Simulation summary

compound, symmetry, system, method, result, measured
WFe2Be, Fm-3m, "double counting: fixed, bands: r2scan, kelvin: 600", "r²SCAN+DMFT at 600 K with a fixed double counting, paramagnetic", largest long-lived local moment along one axis in paramagnetic DMFT 0.07 Bohr magnetons; largest DMFT instantaneous on-site magnetic moment (z component) 1.61 Bohr magnetons, -
Pd6In5, Immm, -, derived from the RPA on formation and cohesion (on r²SCAN's orbitals), RPA formation energy of the compound per In atom -1.11 eV, -
CrPoI, P-3m1, -, HSE06, calculated VBM–CBM gap 0.90 eV, -
Ca2ScOsO6, P21/c, -, HSE06, calculated VBM–CBM gap 2.11 eV, -
LaTh2Mn3C6, Amm2, -, r2SCAN, lowest optical phonon frequency at Γ 84 1/cm; maximum phonon frequency ω_max at the Gamma point (no NAC) 1114 1/cm, -
HfO2, P42/nmc, -, r2SCAN, cell volume per atom 11.1 Å^3/atom, HfO2 (P21/c): volume = 11.53 Å³/atom (diffraction)
CaAg2VO4, P-1, -, r²SCAN+U, crystallographic density D_x 4.66 g/cm3; signed distance to the hull of all other phases (positive above) 145 meV per atom, -
ScMg2Si2, P21/m, -, r2SCAN, formation energy per atom -0.39 eV per atom, -
HfTi, Pm-3m, -, PBEsol, cell volume per atom 19.1 Å^3/atom, -
Ca2Zr4MnZnAs7, R3m, -, r2SCAN, crystallographic density D_x 5.65 g/cm3; signed distance to the hull of all other phases (positive above) 40 meV per atom; cohesive energy 4.60 eV per atom; D(E_F) 0.35 per eV per atom, -
TaOsIr, Cmmm, -, r2SCAN, cell volume per atom 15.2 Å^3/atom, -
SiI2, R-3, -, r2SCAN, crystallographic density D_x 3.40 g/cm3; signed distance to the hull of all other phases (positive above) 26 meV per atom; cohesive energy 2.75 eV per atom, -
Yb2Si2O7, C2/m, -, r2SCAN, crystallographic density D_x 6.14 g/cm3; signed distance to the hull of all other phases (positive above) -31 meV per atom; cohesive energy 6.32 eV per atom, "density = 6010 kg/m³, or 6.01 g/cm³ (293 K)"
Ac2Fe3Si4, Cmcm, -, r2SCAN, formation energy per atom -0.42 eV per atom, -
CaCO3, P21/c, -, HSE06, calculated E_g (direct) 7.89 eV, -
K2MnV2O7, P-421m, -, r²SCAN+U, crystallographic density D_x 2.82 g/cm3; signed distance to the hull of all other phases (positive above) -13 meV per atom, -